First-principles data

When a freestanding sheet of indium monoselenide (+0.75% biaxial strain in its plane) is calculated with PBE, the hole conductivity effective mass (directional harmonic mean) is 3.267 m_0, the E_strain is 0.774 meV atom⁻¹ and the average in-plane stress (tensile positive) is 0.451 N/m.
Measurements on Pd3Sn (Pm-3m) find a = 3.978 Å (ordered Cu3Au type). When L12 Pd3Sn is calculated with PBEsol, the D_calc is 11.58 g cm⁻³, the average nearest-neighbor distance is 2.810 Å, the a is 3.975 Å and the average distance from the Pd site to its 12 nearest neighbors is 2.810 Å.
When the lead tin titanium oxide Pb2SnTiO6 (#99) is calculated with MACE-MPA-0 (machine-learned potential), the lowest optical phonon frequency at Γ (imaginary shown as negative) is -92.86 cm-1.
We ran PBEsol on ScInN2 (P3m1) (remark: doubtful: it includes the strain energy of another functional's geometry) and found that its ΔHf is -0.96 eV per atom.
In experiments on InN (P63mc), the volume is 15.39 Å³/atom (diffraction). When indium nitride is calculated with LAK, the cell volume per atom is 16.2 Å³ per atom.
Experiment gives AlN (Fm-3m) at ambient pressure a bulk modulus of 295 GPa (powder, diamond anvil cell equation of state). When AlN (Fm-3m) (at 10 GPa) is calculated with LAK, the bulk modulus is 320 GPa.
In experiments on TaRu (P4/mmm), the volume is 15.96 Å³/atom (diffraction). We ran r²SCAN on TaRu (R-3m) and found that its cell volume per atom is 16.2 Å³ per atom.
When 2H-gallium phosphide (+1% biaxial strain in the (10-10) plane) is calculated with LDA, the E_strain is 2.280 meV atom⁻¹ and the mean in-plane stress (negative in compression) is 1.876 GPa.
When the La-Pb compound LaPb3 (#221) (on the lattice of LaSn3) is calculated with PBEsol, the bulk modulus is 84 GPa.
When ordered AlP0.25As0.75 (#115) is calculated with PBE+D3(BJ), the elastic constant C13 is 56.48 GPa, the elastic constant C33 is 114.3 GPa, the elastic constant C44 is 56.07 GPa, the Poisson's ratio (Voigt–Reuss–Hill average) is 0.261, the HV (empirical estimate) is 6.523 GPa and the polycrystalline longitudinal sound velocity is 6.262 km s⁻¹.
We ran LDA on BiLi2O6Sb (#146) (+0.8% biaxial strain in the (0001) plane) and found that its average electron effective mass is 0.43 m_0.
We ran PBE0 on the lead hafnium tin oxide Pb3HfSn2O9 (#65) and found that its calculated smallest valence-to-conduction band gap at the same k-point is 4.508 eV.